Calculated properties

According to PBE+D3(BJ), a two-dimensional crystal of SbOBr (P4/nmm) (1 ML) has a mean NN distance of 2.547 Å, a thickness between the outermost atoms of 5.632 Å and a lattice parameter a of 3.798 Å.
At the PBE level, Ba substituting for Rb in vacancy-ordered double perovskite Rb2PtCl6 (Fm-3m) (1 in 8) (remark: doubtful) shows a total magnetic moment per cell of 0.000 μ_B and a largest atomic spin magnetic moment of 0.000 μ_B.
According to MS2, RbAuIBr2 (P-1) (remark: doubtful: it includes the strain energy of another functional's geometry) has an E_f of -0.90 eV per atom.
At the PET-OMAD-S (machine-learned potential) level, Cd8Se4Te3S (R3m) shows a bulk modulus B0 of 47 GPa.
According to MACE-MPA-0 (machine-learned potential), Ba2GeSi (Amm2) has an atomic volume of 32.6 Å³/atom.
At the SevenNet-0+D3(BJ) (machine-learned potential) level, Sn2SiGeO8 (Pmmm) shows an atomic volume of 10.6 Å³/atom.
At the PBEsol level, MgCd3O4 (P-43m) shows a maximum zone-centre phonon frequency ω_max of the modelled cell of 492.1 cm⁻¹ and an excess enthalpy over a mechanical mixture of F-43m CdO and F-43m MgO of 0.190 meV atom⁻¹.
At the LDA level, a two-dimensional crystal of BP shows a CBM depth below vacuum of 4.46 eV.
At the PBE level, the (110) surface of TiRuNiGa (P4mm) (8.7 Å film) (remark: doubtful: it includes the strain energy of another functional's geometry) shows a surface energy per unit area of 1.49 J/m2.
When MnSb2F12 (P-1) is measured, the volume is 14.37 Å³/atom (diffraction). At the r2SCAN+rVV10 level, MnSb2F12 (P-1) shows an atomic volume of 13.3 Å³/atom.
According to r²SCAN, a V_Cr⁰ center in spinel CoCr2O4 (28-atom supercell) has a mean outward NN displacement Δr around the defect of 0.194 Å and a largest atomic shift in the host crystal of 0.225 Å.
According to WC, In5PAs4(11-20) surface (R3m) (t_film = 4.3 Å) (remark: doubtful: it includes the strain energy of another functional's geometry) has a surface energy per unit area of 0.48 J/m2.
According to PBEsol, the (010) surface of LaYSc2O6 (Cm) (5.1 Å film) has a theoretical direct band gap of 3.356 eV.
In experiments on Cr (bcc, Im-3m), the mean surface energy is 2.32 J/m² (value for 0 K). According to PBEsol, Cr(001) surface (Im-3m) (t_film = 7.0 Å) (remark: doubtful) has a surface energy per unit area of 3.71 J/m2.
According to PBE, a (11-20)-cut slab of NbN (approximately 8 Å thick, with Hf on the outermost Nb sites) has a WF of 3.90 eV.
According to r²SCAN, a Pt_Ni center in CoNiCuAl3 (C2) (substitution level 1/4) has an electronic DOS in a window of about ±0.4 eV centered on the Fermi energy of 0.397 states/eV per atom.
At the PBE level, the (001) surface of ZrAs2 (Pnma) (9.1 Å film) shows a mean NN distance of 2.653 Å, a geometric slab thickness excluding atomic radii of 7.826 Å and a shortest interatomic distance of 2.573 Å.
At the PBEsol level, Zr3CN (R-3) shows a bulk modulus B0 of 198 GPa.
At the PBE level, a Te_Ga⁰ center (site 2 of 3) in a sheet of GaTe (36-atom supercell) (remark: doubtful) shows an ionization energy of 4.57 eV.
According to SevenNet-l3i5 (machine-learned potential), corundum-type Ga2O3(0001) surface (t_film = 9.1 Å) has a surface energy per unit area of 0.85 J/m2.
According to PET-OMAD-S (machine-learned potential), Pd5Pt3Ge4Si4 (Cm) has a bulk modulus B0 of 156 GPa.
Experimentally, bulk HfO2 (phase not stated) has a band gap of 5.68 eV. At the HSE06@PBE level, polar orthorhombic HfO2(010) surface (Pca21) (t_film = 5.0 Å) shows a theoretical band gap of 5.19 eV.
According to PBEsol, MgHgZnS3 (P3m1) has an E_f of -0.77 eV per atom.
According to PBEsol, a (010) film of TiSi (about 8 Å thick, with Ta for the outermost Ti) has a WF of 3.99 eV.